Computed values

Task: estimate the PBEsol, on the structure from HSE06+D3 result for LiAuCl2 (R-3m).
Answer: electronic dielectric constant calculated with PBEsol 4.33

Task: estimate the r2SCAN+rVV10 result for L-antimony(III) oxyfluoride.
Answer: ΔHf -1.94 eV per atom

Task: estimate the r2SCAN+U result for MgFeO2 (P-1).
Answer: ΔHf -2.23 eV per atom

Task: estimate the optB86b-vdW result for Li(NH3)Br (P21).
Answer: mass per unit volume 2.16 g/cm^3 and signed distance to the hull of all other phases (positive above) -19 meV per atom

Task: estimate the HSE06 result for tetragonal HgMoO₄ (mercury(II) molybdate) (I4̄).
Answer: calculated energy band gap 3.12 eV

Task: estimate the PBE result for orthorhombic RhLa (Cmcm).
Answer: ΔHf -0.71 eV per atom
When it is measured, the formation enthalpy is -113 kJ/mol (298 K, high temperature calorimetry).

Task: estimate the r²SCAN result for Ti3ZnC (Pm-3m).
Answer: atomic volume 14.3 Å3/atom

Task: estimate the r2SCAN+rVV10 result for PbIn2S4 (Pnma).
Answer: ΔHf -0.77 eV per atom

Task: estimate the r²SCAN result for tetragonal ThS₂O₈ (I4̄m2).
Answer: ΔHf -2.21 eV per atom
When ThS2O8 (phase not stated) is measured, the formation enthalpy is -602 kcal/mol (298 K).

Task: estimate the HSE06 result for Ra5Bi2O9Cl2 (R-3m).
Answer: calculated energy band gap 1.71 eV

Q: What does PBE give for cubic trivanadium silicide?
A: The atomic volume is 13.0 Å3/atom.
In the lab, V3Si (Pm-3n) shows a volume of 13.30 Å³/atom (diffraction).

Q: What does r2SCAN+rVV10 give for orthorhombic CdBa₂S₃ (Cmc2₁)?
A: The calculated Eg (direct) is 2.17 eV.